DFT results

Calculations on MoPt₆Pd (P4/mmm, tetragonal) with DFT-PBEsol yield a volume of 15 Å³/atom.
Calculations on Sc2S (P4/nmm) with DFT-PBEsol yield a volume of 20 Å³/atom.
With PET-OMAD-S (machine-learned potential), we obtain for Sc₂Te₃ (Fddd, orthorhombic) a volume of 29 Å³/atom. In the lab, it shows a volume of 29.41 Å³/atom (298 K, diffraction).
Calculations on ScNi₄As₂ (P4₂/mnm, tetragonal) with DFT-PBEsol yield a volume of 13 Å³/atom.
With rev-vdW-DF2, we obtain for WTe2 (P-6m2) a volume of 27 Å³/atom.
With DFT-r2SCAN, we obtain for bct Si (I4/mmm, tetragonal) a volume of 21 Å³/atom. In the lab, Si (Fd-3m) shows a volume of 20.02 Å³/atom (298 K, diffraction).
With DFT-r2SCAN, we obtain for Ta₅NbIn₂ (I4/mmm, tetragonal) a volume of 19 Å³/atom.
With DFT-PBEsol, we obtain for Al₂BP₃ (Imm2, orthorhombic) a volume of 17 Å³/atom.
Calculations on PtIrCu₂Al₆ (Cm, monoclinic) with DFT-HSE06 yield a volume of 15 Å³/atom.
Calculations on Sr₃MnN₃ (P6₃/m, hexagonal) with DFT-PBEsol yield a volume of 18 Å³/atom.
Calculations on Ta₄NbPt (Amm2, orthorhombic) with DFT-r2SCAN yield a volume of 17 Å³/atom.
With PET-OMAD-S (machine-learned potential), we obtain for Ta₄RhGa (I422, tetragonal) a volume of 17 Å³/atom.
With MACE-MPA-0 (machine-learned potential), we obtain for Ni₁₂Zn₃Ge (Im3̄m, cubic) a volume of 11 Å³/atom.
With r2SCAN+rVV10, we obtain for SrCuNiF₆ (C2, monoclinic) a volume of 14 Å³/atom.
With EAM (force field), we obtain for Zr₄Al (I4/m, tetragonal) a volume of 23 Å³/atom.
Calculations on Ba₂AgO₂F (R3̄m, rhombohedral) with SevenNet-0+D3(BJ) (machine-learned potential) yield a volume of 23 Å³/atom.
With DFT-PBEsol, we obtain for YbPt₃ (Pm3̄m, cubic) a volume of 16 Å³/atom. As measured, it has a volume of 16.99 Å³/atom (diffraction).
Calculations on Pd₄Au (Immm, orthorhombic) with DFT-PBEsol yield a volume of 15 Å³/atom.
Calculations on Sr₂Cu₂SiGe₃ (Pm, monoclinic) with DFT-r2SCAN yield a volume of 20 Å³/atom.
With DFT-PBEsol, we obtain for VPt₄ (I4/m, tetragonal) a volume of 15 Å³/atom.
With r2SCAN+D3(BJ), we obtain for SrMgZn₂F₈ (Cmmm, orthorhombic) a volume of 13 Å³/atom.
Calculations on Pd₆ZnSi (I4/mmm, tetragonal) with PET-OMat-S (machine-learned potential) yield a volume of 15 Å³/atom.
Calculations on HfMoSi (P6̄2m, hexagonal) with DFT-r2SCAN yield a volume of 16 Å³/atom.
With PET-MAD-S 1.6 (machine-learned potential), we obtain for In₄N₂PSb (P1, triclinic) a volume of 22 Å³/atom.